DFT results

crystal, space group, system, theory, remark, result, lab value
TaW2Mo, C2/c, "(0 0 1) surface plane, 4.5-Å-thick slab", WC, doubtful: it includes the strain energy of another functional's geometry, surface energy per unit area 3.3 J m⁻², -
WSTe, Cm, "sheet, 2 layers", PBE+D3(BJ), -, cleaving energy 0.5 J m⁻², -
B1 lead selenide, -, -, DFT-LDA, -, volume per atom 27 Å^3/atom, "volume = 28.67 Å³/atom (298 K, diffraction)"
B3P2N, Cmc2_1, -, DFT (PBE), -, m_h* (harmonic average over directions) 0.561 mₑ; isotropic shear modulus μ (Hill approximation) 195.2 GPa; isotropic Young's modulus in the Voigt–Reuss–Hill (VRH) scheme 443.6 GPa; highest Γ-point phonon frequency of the simulation cell 924.0 cm^-1; BN–BP mixing energy (P63mc endmembers as reference) 274.4 meV atom⁻¹; Poisson's ratio (Hill) 0.136, -
PdPb2, I4/mcm, -, DFT (PBEsol), -, electronic DOS in a window of about ±0.2 eV centered on the Fermi energy 0.484 states/eV per atom, -
zinc-blende GaP, F-43m, "neutral Ga vacancy, 32-atom cell, P-rich", r2SCAN+D3(BJ)-ATM, doubtful: it includes the strain energy of another functional's geometry, formation enthalpy 3.9 eV, -
Mg9Zn2CdO12, C2/m, -, MACE-MPA-0 (machine-learned potential), -, incompressibility 149 GPa, -
PdNiSi2, Pmn2_1, -, r2SCAN meta-GGA, -, formation energy per atom -0.4 eV per atom, -